## hcp Ga
AM05 results
volume per atom: 17.9 Å³/atom
expt.: Ga (Cmcm): volume = 18.63 Å³/atom (220 K, diffraction)

## MoVS3Se (space group P3m1, No. 156)
rVV10 results
volume per atom: 18.9 Å³/atom

## K (space group Im-3m), +2% biaxial strain in the (001) plane
r²SCAN+rVV10 results
volume per atom: 75.5 Å³/atom
expt.: unstrained K (Im-3m): volume = 71.77 Å³/atom (66 K, diffraction)

## In2Ga2N3As (space group Pmm2, No. 25), +3.6% biaxial strain parallel to (010)
LDA results
volume per atom: 16.2 Å³/atom

## Y3Sb2Te (space group P-3m1, No. 164)
TM results
volume per atom: 28.9 Å³/atom

## PdGe (space group P213, No. 198), under an applied pressure of 15 GPa
HSE12s results
volume per atom: 14.2 Å³/atom
expt.: PdGe (Pnma) at ambient pressure: volume = 15.75 Å³/atom (diffraction)

## Fe3Ge (space group Pm-3m, No. 221)
AM05 results
volume per atom: 11.5 Å³/atom
expt.: Fe3Ge (P63/mmc): volume = 12.21 Å³/atom (diffraction)

## HfSiSe (space group P4/nmm, No. 129)
r²SCAN+rVV10 results
volume per atom: 18.1 Å³/atom
expt.: volume = 18.27 Å³/atom (diffraction)

## Co5Al4Ge (space group P4/mmm, No. 123), +0.5% axial strain in the [001] direction
GGA-PBEsol results
volume per atom: 11.4 Å³/atom

## K2YBiS4 (space group P2/m, No. 10)
PET-OMAD-S (machine-learned potential) results
volume per atom: 25.8 Å³/atom

## Hf2WCu (space group P4/mmm, No. 123)
vdW-DF-C09 results
volume per atom: 17.3 Å³/atom

## InAl4P2Sb3 (space group Cm, No. 8)
LDA results
volume per atom: 25.5 Å³/atom

## KBiTe2 (space group R3m, No. 160)
LDA results
volume per atom: 35.1 Å³/atom

## BaIr2P2 (space group I4/mmm)
MS2 results
volume per atom: 19.7 Å³/atom
expt.: volume = 19.58 Å³/atom (diffraction)

## CdZnS2 (space group R3m, No. 160), -1.6% axial strain in the [0001] direction
AM05 results
volume per atom: 21.8 Å³/atom

## BeAg2TiS4 (space group I-42m, No. 121)
HSE results
volume per atom: 20.3 Å³/atom

## SrAu2AgAl2 (space group C2/m)
PET-OMat-S (machine-learned potential) results
volume per atom: 21.6 Å³/atom

## MoPdSe4 (space group P21/c, No. 14)
HISS results
volume per atom: 19.8 Å³/atom

## CaPtNiGa2 (space group I-4m2)
MS-PBEl results
volume per atom: 17.6 Å³/atom

## TaMoSiC3 (space group P3m1, No. 156)
PET-OMat-S (machine-learned potential) results
volume per atom: 12.6 Å³/atom

## Zr4Ta4CuAu3 (space group I4mm, No. 107)
EAM (force field) results
remark: doubtful: it relaxed to a cell whose proportions differ from the given one's by over 8%
volume per atom: 19.3 Å³/atom

## K2YBiSe4 (space group P2/m, No. 10)
HSE results
volume per atom: 29.8 Å³/atom

## Cd2Mg2SSe3 (space group Amm2, No. 38)
PET-MAD-S 1.6 (machine-learned potential) results
volume per atom: 26.6 Å³/atom

## BaCaPCl (space group R3m, No. 160)
AM05 results
volume per atom: 29.6 Å³/atom